Calculated properties

1. monoclinic Lu2O3 (space group C2/m, no. 12), substitutional P on the O site (site 2 of 5), 1-in-18 replacement: PBE0 computed maximum bandgap in the neighbourhood of the Fermi energy 2.620 eV, computed energy of the lowest unoccupied state relative to the highest occupied state 2.620 eV, net spin magnetization integrated over the cell 1 Bohr magnetons, largest local magnetic moment (spin contribution) 0.366 Bohr magnetons; vs experimental value: undoped Lu2O3 (Ia-3): band gap 5.5 eV (optical edge)
2. InGa4AlP6 (space group C2, no. 5), substitutional Sn on the In site, 1-in-4 replacement: DFT-HSE06 computed maximum bandgap in the neighbourhood of the Fermi energy 2.222 eV, computed energy of the lowest unoccupied state relative to the highest occupied state 0.000 eV
3. In2GaAl3N6 (space group R3, no. 146), substitutional C on the N site (site 2 of 4), 1-in-24 replacement: TASK computed maximum bandgap in the neighbourhood of the Fermi energy 1.721 eV, computed energy of the lowest unoccupied state relative to the highest occupied state 0.384 eV
4. chalcopyrite CuGaSe2, neutral Ga antisite on the Cu site, 32-atom host supercell: LAK computed maximum bandgap in the neighbourhood of the Fermi energy 0.591 eV, computed energy of the lowest unoccupied state relative to the highest occupied state 0.000 eV; vs experimental value: undoped CuGaSe2 (I-42d): band gap 1.68 eV (bulk)
5. Cd3HgZn2Se6 (space group Cm, no. 8), neutral Se vacancy (next to 1 Cd, 1 Hg and 2 Zn), 36-atom host supercell: DFT-HSE06 computed maximum bandgap in the neighbourhood of the Fermi energy 1.852 eV, computed energy of the lowest unoccupied state relative to the highest occupied state 1.852 eV
6. ScVCr2O6 (space group R3, no. 146): r2SCAN0 computed maximum bandgap in the neighbourhood of the Fermi energy 4.326 eV, computed energy of the lowest unoccupied state relative to the highest occupied state 4.326 eV, largest local magnetic moment (spin contribution) 2.618 Bohr magnetons
7. GaAl4BN6 (space group P3, no. 143), substitutional C on the N site (site 1 of 4), 1-in-18 replacement: WC computed maximum bandgap in the neighbourhood of the Fermi energy 2.990 eV, computed energy of the lowest unoccupied state relative to the highest occupied state 0.000 eV
8. Hg3Zn2Se5 (space group Cm, no. 8), substitutional Ag on the Hg site (site 2 of 3), 1-in-9 replacement: DFT-HSE06 computed maximum bandgap in the neighbourhood of the Fermi energy 0.342 eV, computed energy of the lowest unoccupied state relative to the highest occupied state 0.000 eV
9. Ag2Ga2SSe3 (space group C2, no. 5), substitutional Al on the Ga site, 1-in-8 replacement: r2SCAN+rVV10 computed maximum bandgap in the neighbourhood of the Fermi energy 1.145 eV, computed energy of the lowest unoccupied state relative to the highest occupied state 1.145 eV
10. In2GaAlSb4 (space group P-4m2): DFT-HSE06 computed maximum bandgap in the neighbourhood of the Fermi energy 0.714 eV, computed energy of the lowest unoccupied state relative to the highest occupied state 0.714 eV
11. BeGePAs (space group Cc, no. 9), substitutional Si on the P site, 1-in-8 replacement: rev-vdW-DF2 computed maximum bandgap in the neighbourhood of the Fermi energy 0.379 eV, computed energy of the lowest unoccupied state relative to the highest occupied state 0.000 eV
12. Mg2Zn4SeTe5 (space group P3m1, no. 156), neutral Te vacancy (site 4 of 5), 36-atom host supercell: DFT-HSE06 computed maximum bandgap in the neighbourhood of the Fermi energy 1.836 eV, computed energy of the lowest unoccupied state relative to the highest occupied state 1.836 eV
13. 2H-AgAlO2, substitutional Li on the Al site, 1-in-8 replacement: PBE0 computed maximum bandgap in the neighbourhood of the Fermi energy 2.272 eV, computed energy of the lowest unoccupied state relative to the highest occupied state 0.000 eV, net spin magnetization integrated over the cell 2 Bohr magnetons, largest local magnetic moment (spin contribution) 0.166 Bohr magnetons; vs experimental value: undoped AgAlO2 (β, cristobalite type): band gap 2.95 eV
14. KPbP (space group P63mc, no. 186): HISS computed maximum bandgap in the neighbourhood of the Fermi energy 1.148 eV, computed energy of the lowest unoccupied state relative to the highest occupied state 1.148 eV
15. GeSi2 (space group P2/m, no. 10), substitutional B on the Si site (next to 4 Si), doped with 12.5% boron: MS2 computed maximum bandgap in the neighbourhood of the Fermi energy 0.461 eV, computed energy of the lowest unoccupied state relative to the highest occupied state 0.000 eV
16. AgInGeSe4 (space group I-4, no. 82), neutral In vacancy, 35-atom host supercell: DFT-HSE06 (remark: doubtful) computed maximum bandgap in the neighbourhood of the Fermi energy 1.028 eV; vs experimental value: undoped AgInGeSe4 (tetragonal): band gap 1.58 eV
17. Cd4AsSe2I (space group I-42m, no. 121): r2SCAN+D3(BJ)-ATM computed maximum bandgap in the neighbourhood of the Fermi energy 0.851 eV, computed energy of the lowest unoccupied state relative to the highest occupied state 0.851 eV
18. Zn8STe7 (space group R3m, no. 160), neutral Te vacancy (site 5 of 7), 48-atom host supercell: DFT-HSE06 (remark: doubtful: the cells may differ in a second way, such as a distortion that only some of them made, so their differences needn't come from the stated change) computed maximum bandgap in the neighbourhood of the Fermi energy 1.396 eV, computed energy of the lowest unoccupied state relative to the highest occupied state 1.396 eV
19. zircon GdVO4: r2SCANh computed maximum bandgap in the neighbourhood of the Fermi energy 4.222 eV, computed energy of the lowest unoccupied state relative to the highest occupied state 4.222 eV, largest local magnetic moment (spin contribution) 6.950 Bohr magnetons
20. Cs2MnCl4 (space group C2/m), Au substituting for Mn, 1 in 4: DFT-HSE06 computed maximum bandgap in the neighbourhood of the Fermi energy 3.019 eV, computed energy of the lowest unoccupied state relative to the highest occupied state 0.000 eV, net spin magnetization integrated over the cell 4 Bohr magnetons, largest local magnetic moment (spin contribution) 4.545 Bohr magnetons
21. Cd4Hg2S5Te (space group C222, no. 21), neutral Te antisite on the S site (site 1 of 3), 24-atom host supercell: optB88-vdW computed maximum bandgap in the neighbourhood of the Fermi energy 0.320 eV, computed energy of the lowest unoccupied state relative to the highest occupied state 0.320 eV
22. hexagonal Mg3BN3: evGW@r2SCAN computed maximum bandgap in the neighbourhood of the Fermi energy 3.695 eV, computed energy of the lowest unoccupied state relative to the highest occupied state 3.695 eV
23. wurtzite BN, substitutional Cl on the N site, doped with 6.25% chlorine: BLYP+D3 (remark: doubtful: the cells may differ in a second way, such as a distortion that only some of them made, so their differences needn't come from the stated change) computed maximum bandgap in the neighbourhood of the Fermi energy 3.369 eV, computed energy of the lowest unoccupied state relative to the highest occupied state 3.369 eV; vs experimental value: undoped BN (hexagonal, P63/mmc): band gap 5.95 eV
24. InGa3Se3S, neutral Se vacancy (next to 1 Ga and 2 In) in a sheet, 32-atom host supercell: HSEsol computed maximum bandgap in the neighbourhood of the Fermi energy 1.847 eV, computed energy of the lowest unoccupied state relative to the highest occupied state 1.847 eV